Simulation summary

In₂GaAlP₂As₂ [P1, #1]; PBE; total energy minus that of the Pm configuration in which 62% of pairs are unlike 0.650 meV per atom
SrCaZr₂O₆ [P4/mmm, #123]; MACE-MPA-0 (machine-learned potential); second-order elastic constant C11 319.0 GPa; second-order elastic constant C12 80.90 GPa; second-order elastic constant C13 77.76 GPa; second-order elastic constant C33 322.0 GPa; second-order elastic constant C44 -5.99 GPa
BaScBO₃F₂ [P-62c, #190]; PBEsol; electron band mass 1.91 m0
TaW₃CN₃ [P3m1, #156]; PBE; mean atomic volume 11 A^3/atom
LiInS2 [P3m1]; MACE-MPA-0 (machine-learned potential) (remark: without LO-TO splitting); highest Γ-point phonon frequency 384 cm⁻¹ [experimental value: LiInS2 (Pna21): highest zone-centre phonon = 400.4 cm⁻¹ (single crystal, polarized infrared reflectivity fit)]
Sr₂NbZrO₆ [P4/mmm, #123]; SevenNet-0 (machine-learned potential); mean atomic volume 14 A^3/atom
MgCdZnS3 [P3m1], +1.2% biaxial strain in the (0001) plane; PBE; lattice constant a 4.066 Å; lattice constant c 19.62 Å; calculated density 3.527 g/cm³; avg. NN distance rNN 2.437 Å; shortest center-to-vertex distance in the Zn coordination polyhedron 2.354 Å; longest Zn bond length in the first coordination shell 2.452 Å
Fe₂Co₂PtNi₇ [Pmm2, #25], (001) plane strained biaxially by +1.5%; PBE; mean atomic volume 12 A^3/atom